DFT results

We ran HSE06+D3(BJ) on neutral antisite selenium on the gallium sublattice (site 6 of 7) in trigonal Ga₇AlSe₈ (P3m1) (48-atom cell) and found that its computed widest band gap in the vicinity of the Fermi level is 0.834 eV, its computed electronic gap between occupied and empty levels is 0.468 eV, its net magnetic moment of the simulation cell (spin only) is 1 μ_B and its maximum spin magnetic moment on a single atom is 0.368 μ_B.
We ran HSE12s on Rb4AuBr3 (Cmmm) and found that its computed widest band gap in the vicinity of the Fermi level is 3.670 eV and its computed electronic gap between occupied and empty levels is 3.670 eV.
When cobalt replacing nickel in rhombohedral PdNiF₆ (R3̄) (1 in 4) is calculated with HSE06 hybrid DFT, the computed widest band gap in the vicinity of the Fermi level is 1.740 eV, the computed electronic gap between occupied and empty levels is 1.740 eV, the net magnetic moment of the simulation cell (spin only) is 9 μ_B and the maximum spin magnetic moment on a single atom is 2.722 μ_B.
We ran HSE06 hybrid DFT on a neutral selenium monovacancy (site 3 of 4) in trigonal Cd₃SSe₂ (P3m1) (36-atom cell) and found that its computed widest band gap in the vicinity of the Fermi level is 1.773 eV and its computed electronic gap between occupied and empty levels is 1.773 eV.
When B substituting for Zn in ZnGeO3 (Pnma) (1 in 8) is calculated with HSE06 hybrid DFT, the computed widest band gap in the vicinity of the Fermi level is 3.310 eV and the computed electronic gap between occupied and empty levels is 0.000 eV.
We ran LAK on tetragonal CdAs₂ (I4₁22) and found that its computed widest band gap in the vicinity of the Fermi level is 0.918 eV and its computed electronic gap between occupied and empty levels is 0.918 eV. In experiments on it, the band gap is 1.0 eV (tetragonal).
When orthorhombic InGa₃P₂As₂ (Pmm2) is calculated with SCAN, the computed widest band gap in the vicinity of the Fermi level is 0.990 eV and the computed electronic gap between occupied and empty levels is 0.990 eV.
When neutral antisite boron on the gallium sublattice in trigonal GaB₂NAs₂ (P3m1) (54-atom cell) is calculated with HSE06 hybrid DFT, the computed widest band gap in the vicinity of the Fermi level is 0.630 eV and the computed electronic gap between occupied and empty levels is 0.630 eV.
We ran r²SCAN+rVV10 on Bi substituting for Se (site 2 of 4) in Zn7S3Se4 (R3m) (1 in 12) (remark: doubtful: the moment doesn't fit the electron count, so bands are partly filled on this k-mesh) and found that its computed widest band gap in the vicinity of the Fermi level is 0.770 eV and its computed electronic gap between occupied and empty levels is 0.000 eV.
When triclinic ZrSnS₂Se₂ (P1̄) is calculated with HSE06+D3(BJ), the computed widest band gap in the vicinity of the Fermi level is 0.401 eV and the computed electronic gap between occupied and empty levels is 0.401 eV.
We ran DFT-LDA on monoclinic In₄Al₃P₂As₅ (Cm) and found that its computed widest band gap in the vicinity of the Fermi level is 0.309 eV and its computed electronic gap between occupied and empty levels is 0.309 eV.
We ran vdW-DF-cx on a neutral arsenic monovacancy (site 1 of 5) in monoclinic Ga₆Al₂P₃As₅ (Pm) (32-atom cell) and found that its computed widest band gap in the vicinity of the Fermi level is 0.229 eV and its computed electronic gap between occupied and empty levels is 0.000 eV.
We ran HSE06 hybrid DFT on ScCu4Ga3O8 (P2/m) and found that its computed widest band gap in the vicinity of the Fermi level is 2.548 eV and its computed electronic gap between occupied and empty levels is 2.548 eV.
We ran r²SCANh on wolframite InTaO₄ (P2/c) and found that its computed widest band gap in the vicinity of the Fermi level is 5.119 eV and its computed electronic gap between occupied and empty levels is 5.119 eV.
We ran r2SCAN meta-GGA on tetragonal Rb₅AuO₂Po (P4/mmm) and found that its computed widest band gap in the vicinity of the Fermi level is 1.372 eV and its computed electronic gap between occupied and empty levels is 1.372 eV.
We ran r2SCAN meta-GGA on trigonal In₄Ga₄P₃As₅ (P3m1) and found that its computed widest band gap in the vicinity of the Fermi level is 0.242 eV and its computed electronic gap between occupied and empty levels is 0.242 eV.
When Pb substituting for Nb in BaNb2O6 (Pbam) (12.5% Pb) is calculated with r²SCAN+rVV10, the computed widest band gap in the vicinity of the Fermi level is 2.958 eV and the computed electronic gap between occupied and empty levels is 0.000 eV. Experimentally, undoped BaNb2O6 (C2221) has a band gap of 3.77 eV (powder, diffuse reflectance).
We ran B3LYP+SOC on arsenic replacing bismuth in tetragonal Ca₄BiTe₂Br (I4/mmm) (1 in 5) and found that its computed widest band gap in the vicinity of the Fermi level is 2.153 eV and its computed electronic gap between occupied and empty levels is 2.153 eV.
We ran DFT-LDA on triclinic In₂PbCl₂Br₂ (P1̄) and found that its computed widest band gap in the vicinity of the Fermi level is 1.685 eV and its computed electronic gap between occupied and empty levels is 1.685 eV.
When Pb substituting for Na in Fr2NaAlCl6 (Fm-3m) (1 in 4) is calculated with BEEF-vdW, the computed widest band gap in the vicinity of the Fermi level is 3.621 eV and the computed electronic gap between occupied and empty levels is 0.000 eV.
When neutral antisite gallium on the antimony sublattice in tetragonal Ga₅As₄Sb (I4̄) (40-atom cell) is calculated with r2SCAN meta-GGA, the computed widest band gap in the vicinity of the Fermi level is 0.633 eV and the computed electronic gap between occupied and empty levels is 0.000 eV.
We ran BEEF-vdW on wurtz-stannite Cu₂ZnSiS₄ and found that its computed widest band gap in the vicinity of the Fermi level is 1.537 eV and its computed electronic gap between occupied and empty levels is 1.537 eV. In experiments on it, the band gap is 2.94 eV (orthorhombic, wurtzite-derived).
When rhombohedral Ga₂Al₅N₇ (R3m) is calculated with HSE06 hybrid DFT, the computed widest band gap in the vicinity of the Fermi level is 4.165 eV and the computed electronic gap between occupied and empty levels is 4.165 eV.
When monoclinic ZrSnPtS₆ (Cm) is calculated with r²SCAN0, the computed widest band gap in the vicinity of the Fermi level is 2.772 eV and the computed electronic gap between occupied and empty levels is 2.772 eV.